r2SCAN+D3(BJ) predicts that BeCl2 in P-3m1 has a volume per atom of 17 Å^3/atom. When BeCl2 (Ibam) is measured, the volume is 22.58 Å³/atom (diffraction).

PBE+D3(BJ) gives CdI2-type nickel ditelluride (-3% uniaxial deformation along [0001]) a volume per atom of 21 Å^3/atom. In the lab, unstrained NiTe2 (P-3m1) shows a volume of 22.94 Å³/atom (diffraction).